Calculated properties

Crystal  Space group  Case  Functional  Remark  Result  experimental value
PbMgS2  R3m  at 3 GPa  GGA-PBEsol  doubtful  directionally averaged hole effective mass (harmonic mean) 0.660 m_e  -
hexagonal molybdenum phosphide  -  -  GGA-PBE  -  direction-averaged ρλ 11.24 10⁻¹⁶ Ω m²; in-plane ρλ product 12.78 10⁻¹⁶ Ω m²; ρλ along the c-axis 9.063 10⁻¹⁶ Ω m²; Poisson's ratio (Voigt–Reuss–Hill average) 0.243; isotropic aggregate V_P 7.432 km/s; polycrystalline transverse sound velocity 4.329 km/s  -
GeHf2O6  C222  -  r²SCAN  doubtful: it includes the strain energy of another functional's geometry  formation energy from the elements -2.92 eV atom⁻¹  -
TiSiO4  F-43m  -  r²SCAN  -  calculated band gap 4.60 eV  -
antimony sulfoiodide  Pnma  [010], [100] shear strain component = +3%  LDA  doubtful: differences from other cells or methods may come from unequal k-meshes, smearings or other settings  electron band mass 0.29 m_e  -
scandium gallium aluminum oxide Sc₂GaAlO₆  P6̄m2  -  r2SCAN0  -  calculated band gap 6.19 eV  -
aluminum chloride  -  freestanding sheet, biaxial in-plane strain ε = -2%  GGA-PBEsol  -  E_strain 5.508 meV per atom; mean normal membrane stress (tension positive) -1.162 N/m  -
ZrWC  P3m1  -0.75% biaxial strain in the (11-20) plane  r²SCAN  -  a-axis length 3.126 Å; c-axis lattice parameter 5.031 Å; ρ 11.13 g cm⁻³; ⟨d_NN⟩ 2.183 Å; smallest first-neighbour distance of tungsten 2.139 Å; longest W bond length in the first coordination shell 2.150 Å  -
ScRh₆C₂S₂  Pm  at the lattice parameters of ScRh₆C₂Se₂  BLYP  -  N(E) within ~0.4 eV of E_F 0.692 states/eV per atom  -
PdTe2  P-3m1  +2.4% biaxial strain in the (0001) plane  GGA-PBE  -  N(E) within ~0.2 eV of E_F 0.485 states/eV per atom; average v_F 6.046 10⁵ m/s; E_strain 10.32 meV per atom; half-trace of the in-plane stress tensor (compression negative) 2.596 GPa  -
sodium silicide  Fm3̄m  -  GGA-PBEsol  -  atomic volume 24.2 A^3/atom  NaSi (C2/c): volume = 24.23 Å³/atom (293 K, diffraction)
Ag₅NS₄Cl₂  Amm2  -  GGA-PBEsol  -  incompressibility 63 GPa  -
manganese zinc telluride MnZnTe₂  R3m  -  r2SCAN+rVV10  not the ground state  net magnetic moment μ 1.25 μB per atom  -
Bi3V3N8  Pm  +2.4% uniaxial strain along [100]  GGA-PBE  -  directionally averaged hole effective mass (harmonic mean) 0.744 m_e; E_strain 1.245 meV per atom; uniaxial stress σ (positive in tension) 1.094 GPa  -
cubic barium titanate  -  biaxial ε_∥ = +0.75%, (001) plane  r²SCAN  -  electron band mass 0.62 m_e  unstrained BaTiO3 (P4mm): electron mass = 6.5 m_e
tin germanide Sn₅Ge₇  C2  biaxial ε_∥ = +3%, (010) plane  r²SCAN  doubtful: the gap is so narrow that the bands may be crossed or inverted  calculated minimum vertical band gap 0.132 eV  -
Ag₄OI₂  I4/mmm  -  SevenNet-l3i5 (machine-learned potential)  -  Voigt–Reuss–Hill shear modulus 7.41 GPa; E_Hill 21.09 GPa; elastic constant C11 73.29 GPa; elastic constant C12 39.22 GPa; elastic constant C13 40.43 GPa; elastic constant C33 43.16 GPa  -
BaHgGeSe₄  Ama2  -  GGA-PBE  -  electron band mass 0.50 m_e  -
AsAlNSb  P3m1  -  LDA  -  atomic volume 19.8 A^3/atom  -
ScLi2  I4/mmm  on the lattice of ScAg2  GGA-PBEsol  -  N(E) within ~0.2 eV of E_F 0.899 states/eV per atom; average v_F 2.696 10⁵ m/s  -
rhombohedral indium oxide  -  biaxial ε_∥ = -2%, (0001) plane  GGA-PBEsol  doubtful  E_strain 10.30 meV per atom  -
h-BN  P63/mmc  +2% biaxial strain in the (0001) plane  GW (G0W0 from LDA)  -  calculated band gap 4.73 eV  unstrained BN (hexagonal, P63/mmc): band gap = 5.9 eV
MgSiO3  R3c  -1.2% biaxial strain in the (0001) plane  GGA-PBE  -  strain perpendicular to the (0001) plane 0.674 %  -
L21 MnFe₂Si  -  uniaxial strain ∥ [111]: -2%  GGA-PBE  -  net magnetic moment μ 0.75 μB per atom  unstrained MnFe2Si (Fm-3m): saturation moment per atom = 0.575 μB (saturation magnetization)